Computed values

hexagonal LiPd (P-6m2, no. 187)
functional: DFT-r2SCAN
N(E) within ~0.2 eV of EF: 0.282 states/eV per atom
⟨vF⟩: 8.052 10⁵ m/s

trigonal WMoB4 (P-3m1, no. 164), P-3m1 order with 14% unlike pairs
functional: DFT-PBEsol
N(E) within ~0.4 eV of EF: 0.285 states/eV per atom

alpha-Ti (P63/mmc), +1.5% biaxial strain in the (0001) plane
functional: GFN1-xTB (tight binding)
cell volume per atom: 18.6 Å³ per atom
experiment: unstrained Ti (P63/mmc): volume 17.66 Å³/atom (diffraction)

trigonal TaAl5 (P-3m1, no. 164)
functional: DFT-PBE
cell volume per atom: 16.9 Å³ per atom

trigonal VS2 (P-3m1, no. 164), +3.6% biaxial strain in the (0001) plane
functional: PBE+D3(BJ)
perpendicular strain ε⊥ along the (0001) normal: -2.242 %

rhombohedral SnSi4C5 (R3m, no. 160), at 12 GPa
functional: PET-MAD-S 1.6 (machine-learned potential)
lowest optical-branch frequency at the BZ center (negative for an imaginary mode): 99.01 1/cm

monoclinic IrPdNi2Si4 (Pm, no. 6)
functional: PET-OMat-S (machine-learned potential)
heat of formation: -0.53 eV per atom

monoclinic MgZnO2 (Pm, no. 6)
functional: DFT-PBEsol
shortest Zn–X distance (X in the first shell): 1.969 Å
d_max from Zn to its first coordination shell: 1.987 Å

orthorhombic CsSnBr2I (Amm2, no. 38)
functional: PET-MAD-S 1.6 (machine-learned potential)
cell volume per atom: 42.2 Å³ per atom

halite (NaCl)
functional: DFT-PBE
low-frequency dielectric constant: 6.5
experiment: static permittivity 6.12 (293 K)

cubic HgZn2Sn (F-43m, no. 216), at 4 GPa
functional: DFT-PBEsol
a-axis length: 6.743 Å
density ρ: 9.751 g cm⁻³
mean NN distance: 2.920 Å
shortest Zn–X distance (X in the first shell): 2.920 Å
d_max from Zn to its first coordination shell: 2.920 Å
volumetric strain: -5.484 %

rocksalt TiC (Fm-3m, no. 225)
functional: DFT-PBEsol
N(E) within ~0.2 eV of EF: 0.151 states/eV per atom
⟨vF⟩: 5.590 10⁵ m/s
shear modulus (VRH average): 191.8 GPa
isotropic Young's modulus in the Voigt–Reuss–Hill (VRH) scheme: 465.4 GPa
single-crystal elastic constant C11: 565.6 GPa
single-crystal elastic constant C12: 123.2 GPa
experiment: shear modulus 192.9 GPa (isotropic average), Young's modulus 450 GPa (fibre), C11 500 GPa, C12 113 GPa

trigonal InGa2NAs2 (P3m1, no. 156)
functional: SevenNet-l3i5 (machine-learned potential)
shear modulus (VRH average): 11.87 GPa
isotropic Young's modulus in the Voigt–Reuss–Hill (VRH) scheme: 33.52 GPa
single-crystal elastic constant C11: 68.23 GPa
single-crystal elastic constant C12: 55.92 GPa
single-crystal elastic constant C13: 48.67 GPa
single-crystal elastic constant C33: 149.8 GPa

trigonal HfZrS3Se (P3m1, no. 156)
functional: PBE+D3(BJ)
remark: doubtful
low-frequency dielectric constant: 39.9

cubic Nb6Fe8Ni8Si7 (Fm-3m, no. 225)
functional: DFT-PBE
a-axis length: 11.26 Å

WHfCSi (R3m)
functional: DFT-r2SCAN
heat of formation: -0.32 eV per atom

tetragonal In2Al5 (I4/mmm, no. 139)
functional: SevenNet-l3i5 (machine-learned potential)
lowest optical-branch frequency at the BZ center (negative for an imaginary mode): -34.93 1/cm

tetragonal ZrTiO4 (I-4m2, no. 119), +0.8% biaxial strain in the (001) plane
functional: DFT-PBE
lowest optical-branch frequency at the BZ center (negative for an imaginary mode): -196.1 1/cm
average electronic part of the relative permittivity: 5.611

rocksalt CsF
functional: DFT (LDA)
remark: without LO-TO splitting
maximum zone-center phonon frequency (no LO-TO splitting): 136 1/cm
experiment: CsF (Fm-3m): highest zone-centre phonon 127 cm⁻¹ (film, far-infrared transmission)

rhombohedral BaAl2B2O7 (R32, no. 155), -3% biaxial strain in the (0001) plane
functional: DFT-PBEsol
strain energy per atom: 12.82 meV per atom
average in-plane normal stress (+ tensile, − compressive): -4.294 GPa

NiPS3 (C2/m)
functional: DFT-HSE06
computed minimum direct energy gap: 2.985 eV
max. atomic spin moment ms: 1.496 Bohr magnetons
experiment: band gap 1.8 eV (monoclinic layered, single crystal, spectroscopic ellipsometry), ordered moment 1.05 μB (monoclinic layered honeycomb, for Ni, quoted from earlier experiment)

tetragonal LaH2F (P4/mmm, no. 123)
functional: DFT-PBEsol
heat of formation: -1.40 eV per atom

L10 CoPt (P4/mmm, no. 123), spins alternating (110) planes
functional: DFT-r2SCAN
computed energy gap: 0.00 eV
experiment: CoPt (phase not stated): band gap 0 eV (metallic, no gap)

tetragonal SrCaTi2O6 (I-42m, no. 121), +1.5% shear strain between [100] and [001]
functional: rigid-ion Morse (force field)
remark: without LO-TO splitting
maximum zone-center phonon frequency (no LO-TO splitting): 880 1/cm